We ran r2SCAN+rVV10 on HfS₃ (P2₁/m) (applied [100]–[010] shear of +3.6%) and found that its calculated Eg is 1.32 eV. When unstrained HfS3 (ZrSe3 type, P21/m) is measured, the optical gap is 2.8 eV (optical absorption).

When BaFeRhP₂ (I-4m2) (under uniaxial strain of +1% in the [001] direction, other dimensions fixed) is calculated with r2SCAN, the ⟨dNN⟩ is 2.494 Å, the minimum first-shell coordination distance d_min of Ba is 3.390 Å and the maximum first-shell Ba–neighbour separation r_max is 4.362 Å.

We ran PBEsol on MgCd₂Zn₃Te₆ (P3m1) and found that its hole effective mass (harmonic mean over directions) is 0.250 m_0, its G_VRH is 17.00 GPa, its modulus of elasticity (Hill average) is 45.15 GPa, its stiffness matrix element C11 is 69.75 GPa and its stiffness matrix element C12 is 31.31 GPa.

When CuAl₇ (Cmmm) is calculated with r2SCAN, the density of states N(E) averaged over approximately EF ± 0.2 eV is 0.321 states/eV per atom.

We ran r2SCAN on HfTaGe (Ima2) and found that its average volume per atom is 17.8 Å³/atom.

When Ba₄N₂HI (R-3m) (+1.5% [0001] uniaxial strain) is calculated with PET-MAD-S 1.6 (machine-learned potential), the average volume per atom is 28.0 Å³/atom.

When InTiZnGa (Pmmm) is calculated with HSE06, the isotropic aggregate VS is 2.880 km s⁻¹ and the Debye temperature derived from elastic moduli is 371.4 K.

We ran PET-MAD-S 1.6 (machine-learned potential) on In₂Ge₂ScGaTe₆ (C2) and found that its formation enthalpy is -0.44 eV atom⁻¹.

We ran MACE-MPA-0 (machine-learned potential) on ZrPt4Sn (F-43m) and found that its average volume per atom is 17.8 Å³/atom.

When CsInTe₂ (C2) is calculated with SOGGA, the hole effective mass (harmonic mean over directions) is 0.389 m_0.

When Ti₃VGa₂N₂ (P3m1) is calculated with MACE-MPA-0 (machine-learned potential), the lowest ω_opt(Γ) (< 0 if imaginary) is 82.13 1/cm.

We ran PBEsol on K₃HF₂ (Immm) and found that its hole effective mass (harmonic mean over directions) is 2.315 m_0, its G_VRH is 15.66 GPa, its modulus of elasticity (Hill average) is 39.11 GPa, its isotropic Poisson ratio (VRH) is 0.248 and its vL (polycrystal) is 4.596 km s⁻¹.

When Y₆Ge₃Se₂S (C2/m) (under biaxial strain of +1.5% in the (001) plane, other dimensions fixed) is calculated with PBEsol (remark: without LO-TO splitting), the maximum zone-center phonon frequency (no LO-TO splitting) is 214 1/cm.

When InGaBP3 (P3m1) is calculated with MN15, the calculated min. direct gap is 2.535 eV.

We ran PBEsol on K₂Pb₂S₃ (C2/m) and found that its average volume per atom is 32.2 Å³/atom.

We ran LDA on NbVB2 (Pmc21) and found that its density of states N(E) averaged over approximately EF ± 0.2 eV is 0.261 states/eV per atom.

We ran r2SCAN on Cu₂In₃ (P-3m1) (remark: without LO-TO splitting) and found that its maximum zone-center phonon frequency (no LO-TO splitting) is 168 1/cm.

We ran SevenNet-l3i5+D3(BJ) (machine-learned potential) on Ba2LaNbO6 (C2/m) and found that its average volume per atom is 16.4 Å³/atom. Measurements on it find a volume of 16.10 Å³/atom (diffraction).

We ran LDA on LaY₃Ag₂ (P4/mmm) and found that its density of states N(E) averaged over approximately EF ± 0.4 eV is 1.073 states/eV per atom.

When SnGe₃S₄ (Pm) (under biaxial strain of +2.4% in the (001) plane, other dimensions fixed) is calculated with mBEEF, the calculated Eg is 1.52 eV. In the lab, Ge0.75Sn0.25S (Pnma) shows a band gap of 1.4 eV (nanostructure, diffuse reflectance).

When Mo₂Ag₂Cu (I4mm) (12 GPa) is calculated with r2SCAN, the lattice constant a is 2.625 Å, the lattice constant c is 20.85 Å, the volumetric mass density is 10.89 g cm⁻³, the ⟨dNN⟩ is 2.625 Å, the minimum first-shell coordination distance d_min of Cu is 2.625 Å and the maximum first-shell Cu–neighbour separation r_max is 2.664 Å.

We ran HSE06 on Ba₃Fe₂PbO₉ (P-3m1) (remark: not the ground state) and found that its average volume per atom is 13.3 Å³/atom.

When Lu₂Pd₂Ge (Immm) is calculated with MACE-MPA-0 (machine-learned potential), the lowest ω_opt(Γ) (< 0 if imaginary) is 52.76 1/cm.

When Cs2SrCaBr6 (Fm-3m) is calculated with PBEsol (remark: doubtful), the hole effective mass (harmonic mean over directions) is 1.430 m_0.

We ran r2SCAN on Ti4AlC2S (P-6m2) and found that its density of states N(E) averaged over approximately EF ± 0.2 eV is 0.266 states/eV per atom.

We ran HSE06 on WRu₃Co₂ (P-6m2) and found that its calculated Eg is 0.00 eV.

We ran HSE06+D3(BJ) on skippenite (Bi₂Se₂Te) (+0.75% equibiaxial strain in (0001)) (remark: without LO-TO splitting) and found that its maximum zone-center phonon frequency (no LO-TO splitting) is 178 1/cm. Experiment gives unstrained Bi2Se2Te (rhombohedral tetradymite-type, R-3m) a highest zone-centre phonon of 159 cm⁻¹ (300 K, polarised micro-Raman).

When LaAuN (P4/nmm) is calculated with PBEsol, the density of states N(E) averaged over approximately EF ± 0.2 eV is 0.332 states/eV per atom, the G_VRH is 57.53 GPa, the modulus of elasticity (Hill average) is 149.8 GPa, the stiffness matrix element C11 is 191.5 GPa, the stiffness matrix element C12 is 101.0 GPa and the stiffness matrix element C13 is 82.90 GPa.

We ran PBEsol on InGa₂AlP₄ (P3m1) and found that its formation enthalpy is -0.37 eV atom⁻¹.

We ran r2SCAN on MnHgSeTe (P3m1) (remark: not the ground state) and found that its volumetric mass density is 6.280 g cm⁻³, its ⟨dNN⟩ is 2.660 Å, its lattice constant a is 4.429 Å, its lattice constant c is 14.38 Å and its average nearest-neighbor distance at the 4-coordinate Mn site is 2.668 Å.

When TiZn (P4/mmm) is calculated with HSE06, the density of states N(E) averaged over approximately EF ± 0.2 eV is 0.728 states/eV per atom and the mean Fermi speed is 3.473 10⁵ m/s.

We ran PBEsol+SOC on MnFe₂Ga (Fm-3m) (remark: not the ground state) and found that its magnetization M is 0.51 Bohr magnetons per atom.